Computed values

Calculations on the (010) surface plane of orthorhombic Cu₂Zn₃ (Fdd2) (9.2 Å film) with BEEF-vdW yield a calculated band gap of 0.00 eV.
Calculations on Ir3Rh5 (P4/mmm) with HISS yield a calculated band gap of 0.00 eV.
Calculations on the (110) surface plane of tetragonal PdAg₈ (I4/mmm) (12.1 Å film) with HSE yield a calculated band gap of 0.00 eV.
Calculations on orthorhombic ordered Cd₀.₂Hg₀.₈Se₀.₂Te₀.₈ (Imm2) with HISS yield a calculated band gap of 0.42 eV.
Calculations on monoclinic Nb₂Co₇ (C2/m) with HSE yield a calculated band gap of 0.00 eV.
Calculations on the (10-10) surface of ThNF (R-3m) (3.4 Å film) with sX-LDA yield a calculated band gap of 1.62 eV. As measured, bulk ThNF (R-3m) has a band gap of 3.0 eV (approximate experimental value).
With HSE, we obtain for the (111) surface of Mg6Ga2N (Fm-3m) (9.9 Å film) a calculated band gap of 0.00 eV.
With TM, we obtain for monoclinic NbMoS₃Se (Pm) a calculated band gap of 0.00 eV.
With HISS, we obtain for the (11-20) surface of corundum-type In2O3 (R-3c) (5.5 Å film) a calculated band gap of 3.02 eV. In experiments on bulk In2O3 (corundum (α), R-3c), the optical gap is 3.7 eV.
Calculations on orthorhombic ordered Mg₂Si₀.₅Ge₀.₅O₄ (Pmc2₁) with PBE0 yield a calculated band gap of 6.70 eV.
Calculations on the (100) surface plane of tetragonal LaPtGa₃ (I4mm) (8.7 Å film) with HSE yield a calculated band gap of 0.00 eV.
With HSE, we obtain for tetragonal MgZr₂In (P4/mmm) a calculated band gap of 0.00 eV.
Calculations on the (001) surface plane of tetragonal Ca₄In₂O (I4₁/amd) (20.5 Å film) with HISS yield a calculated band gap of 0.00 eV.
With HSE, we obtain for the (100) surface plane of orthorhombic CaNi₂P₄ (Fddd) (5.1 Å film) a calculated band gap of 0.00 eV.
Calculations on a (110) film of Sc3BC3 (about 12 Å thick (on the ordered crystal's own axes), with Mg for the outermost Sc) with HSEsol+SOC yield a calculated band gap of 0.00 eV.
Calculations on tetragonal LaYMg₆ (P4/mmm) with HSE12 yield a calculated band gap of 0.00 eV.
Calculations on the (112̄0) surface plane of rhombohedral ordered Mg₀.₅Hg₀.₅I (R3̄m) (6.1 Å film) with GGA-PBEsol yield a calculated band gap of 2.81 eV.
With r2SCAN-L, we obtain for a (10-11) film of Fr₂BiF₆ (about 8 Å thick (on the ordered crystal's own axes), with Br for the outermost F) a calculated band gap of 0.00 eV.
With GGA-PBEsol, we obtain for the (100) surface plane of tetragonal TiMo₂Al₂ (P4/mbm) (10.1 Å film) a calculated band gap of 0.00 eV.
Calculations on the (112̄0) surface plane of hexagonal AuGa (P6₃/mmc) (9.6 Å film) with SCAN+rVV10 yield a calculated band gap of 0.00 eV. When bulk AuGa (Pnma) is measured, the band gap is 0 eV (a metal, no gap).
With HSE, we obtain for monoclinic Ni₂ZnSnPb₃ (Cm) a calculated band gap of 0.00 eV.
With HISS+SOC, we obtain for the (100) surface plane of tetragonal Cs₂AgCuBr₆ (I4/mmm) (3.7 Å film) a calculated band gap of 1.50 eV.
Calculations on cubic PuPd₂ (Fd3̄m) with DFT-LDA yield a calculated band gap of 0.00 eV.
Calculations on orthorhombic Zr₃GaN (Cmcm) with HSE yield a calculated band gap of 0.00 eV.